At the PBEsol level, the (100) surface of La4CoCl5 (space group C2/m) (16.0 Å film) shows a D(E) averaged from about 0.2 eV below to about 0.2 eV above EF of 0.447 states/eV per atom.
At the r2SCAN level, MgPd2 (space group Pnma) shows a lattice parameter a of 5.483 Å, a lattice constant b of 4.133 Å, a length of lattice vector c of 8.098 Å, a crystallographic density Dx of 8.584 g/cm3, an average distance from each atom to its closest neighbor of 2.672 Å and a minimum distance between any two atoms of 2.667 Å. Experiment gives it a = 5.442, b = 4.167, c = 8.013 Å (powder X-ray diffraction, on the paper's own axes).
According to PBEsol, ZnGeN2 (space group I-42d) has a minimum optical phonon frequency ω_min at the Γ point (imaginary modes negative) of 166.3 cm^-1, a mean high-frequency relative permittivity of 6.128 and a zero-frequency electronic refractive index (directional average) of 2.475. Measurements on ZnGeN2 (alloy, P63mc) find a refractive index of 2.35 (film, at 632.8 nm, rutile prism coupling).
According to MACE-MPA-0 (machine-learned potential), chromium at the cobalt position (Cr(Co)) in FeCo2InN (space group #10) (sublattice concentration 1/12) has a substitution energy E_sub of -0.1 eV.
At the r2SCAN level, aluminum at the silicon position (Al(Si)) (4-fold site) in CoPdGe2Si2 (space group #160) (sublattice concentration 1/8) shows a D(E) averaged from about 0.4 eV below to about 0.4 eV above EF of 0.256 states/eV per atom.
At the r2SCAN level, a 2D slab of TaGaOCl4 (space group #5) (3 monolayers) shows an ionisation energy of 7.2 eV.
According to HSE06, HfCuSi2(1 0 0) (space group #129) (thickness t = 9.1 Å) has a D(E) averaged from about 0.2 eV below to about 0.2 eV above EF of 0.360 states/eV per atom.
According to rev-vdW-DF2, CuAg3N4C4O4 (space group #2) has an onset energy of strong light absorption (abs. coeff. 10/μm) of 2.753 eV, a reflectance R at λ = 589 nm of 19.43 %, a real refractive index (589 nm) of 2.577, an absorption index k at 589 nm of 0.022, a real refractive index (193 nm) of 1.284 and an absorption index k at 193 nm of 1.167.